First-principles data

* Sc2PBr (No. 123): PET-MAD-S 1.6 (machine-learned potential) volume 19 Å³ per atom
* rock-salt rubidium hydride (No. 225), +0.75% biaxial strain in the (001) plane: PBE volume 28 Å³ per atom; vs expt.: unstrained RbH (Fm-3m): volume 27.35 Å³/atom (298 K, diffraction)
* nickel: PBEsol volume 10 Å³ per atom; vs expt.: volume 10.94 Å³/atom (293 K, diffraction)
* MnFe2Ni2 (No. 107), +1% uniaxial strain along [001]: SevenNet-l3i5 (machine-learned potential) volume 11 Å³ per atom
* Zr5C2N3 (No. 139): PBEsol volume 12 Å³ per atom
* Ag2PdO2 (Immm), +1.2% biaxial strain in the (001) plane: PBE volume 14 Å³ per atom; vs expt.: unstrained Ag2PdO2 (Immm): volume 13.56 Å³/atom (diffraction)
* GeSiO4 (Cmmm), +1.6% biaxial strain in the (001) plane: r2SCAN volume 9 Å³ per atom
* Co2PtPd (No. 47), -0.75% biaxial strain in the (001) plane: PET-OMat-S (machine-learned potential) volume 13 Å³ per atom
* CoAuCuIn (No. 216), -1.2% biaxial strain in the (110) plane: LDA volume 14 Å³ per atom
* tetragonal lead titanate (No. 99), -1.5% uniaxial strain along [110]: MACE-MPA-0 (machine-learned potential) volume 14 Å³ per atom; vs expt.: unstrained PbTiO3 (P4mm): volume 12.68 Å³/atom (298 K, diffraction)
* AgAl (P213): r²SCAN+SOC volume 17 Å³ per atom; vs expt.: AgAl (R-3m): volume 17.18 Å³/atom (diffraction)
* nickel phosphorus trisulfide (No. 12), +2.4% uniaxial strain along [010]: PBE+D3(BJ) (remark: not the ground state) volume 18 Å³ per atom
* VTaSiGe (No. 47): PBE volume 15 Å³ per atom
* Hf2Ta2NbC5 (R-3m): PBE volume 12 Å³ per atom
* cubic BAs (F-43m): PBE volume 14 Å³ per atom; vs expt.: volume 13.63 Å³/atom (diffraction)
* LaLuO3 (P3m1): r2SCAN volume 15 Å³ per atom
* rutile ZnF2 (P42/mnm): r2SCAN volume 12 Å³ per atom; vs expt.: volume 11.56 Å³/atom (diffraction)
* Al2CS (No. 160), +2% uniaxial strain along [11-20]: optB86b-vdW volume 16 Å³ per atom
* Hg6STe5 (No. 115): r2SCAN volume 34 Å³ per atom
* SrMg2Bi2 (No. 164): PET-OMat-S (machine-learned potential) volume 33 Å³ per atom
* Ge2Sn9C (P3m1): PET-MAD-S 1.6 (machine-learned potential) volume 31 Å³ per atom
* pyrite-type PtP2 (Pa-3): PBEsol volume 15 Å³ per atom; vs expt.: volume 15.40 Å³/atom (diffraction)
* HfS2 (P42/nmc): PBE volume 21 Å³ per atom
* Sn2GeSe6 (C2/m), -1.2% biaxial strain in the (001) plane: CHGNet 0.3.0+D3(BJ) (machine-learned potential) volume 24 Å³ per atom